Measurements on unstrained Re3B (Cmcm) find a volume of 12.21 Å³/atom (diffraction). At the PET-MAD-S 1.6 (machine-learned potential) level, Re₃B (#63) (under uniaxial strain of -0.5% in the [100] direction) shows a volume per atom of 12 Å³/atom.